According to PET-MAD-S 1.6 (machine-learned potential), Cs2AgYCl6 (Fm-3m) has a volume of 30.9 Å^3/atom.
At the MACE-MPA-0 (machine-learned potential) level, Fe7Co3Pd3Ni (P4mm, No. 99) (biaxial ε_∥ = +1.2%, (001) plane) shows a volume of 12.8 Å^3/atom.
According to PET-MAD-S 1.6 (machine-learned potential), Zr5CN4 (R-3m) (at 2 GPa) has a volume of 12.2 Å^3/atom.
At the DFT-PBEsol level, HfVCSi (R3m, No. 160) (under 5 GPa pressure) shows a volume of 13.0 Å^3/atom.
At the DFT-PBE level, InGaZnO4 (R3m, No. 160) shows a volume of 12.2 Å^3/atom.
According to DFT (LDA), B2NAs (P-4m2, No. 115) has a volume of 9.3 Å^3/atom.
At the PBE+D3(BJ) level, ordered GaTe0.5Se0.5 (P-6m2, No. 187) (under 1 GPa pressure) shows a volume of 26.3 Å^3/atom.
According to DFT-PBEsol, InF3 (R-3c, No. 167) (initial structure: R-3c) has a volume of 14.9 Å^3/atom. In experiments on it, the volume is 15.19 Å³/atom (diffraction).
According to DFT-PBE, hcp Fe (P6_3/mmc, No. 194) (remark: doubtful) has a volume of 10.2 Å^3/atom. Experimentally, Fe (Im-3m) has a volume of 11.64 Å³/atom (10 K, diffraction).
According to GFN1-xTB (tight binding), ordered In0.25Al0.75P0.25As0.75 (Pm, No. 6) (-2.4% uniaxial strain parallel to [001]) has a volume of 22.3 Å^3/atom.
According to PET-OMat-S (machine-learned potential), CrVO4-type FeVO4 has a volume of 12.4 Å^3/atom. Measurements on FeVO4 (Cmcm) find a volume of 11.86 Å³/atom (diffraction).
According to DFT-PBEsol, PdNi (R-3m, No. 166) (biaxial ε_∥ = +1.5%, (0001) plane) has a volume of 12.9 Å^3/atom.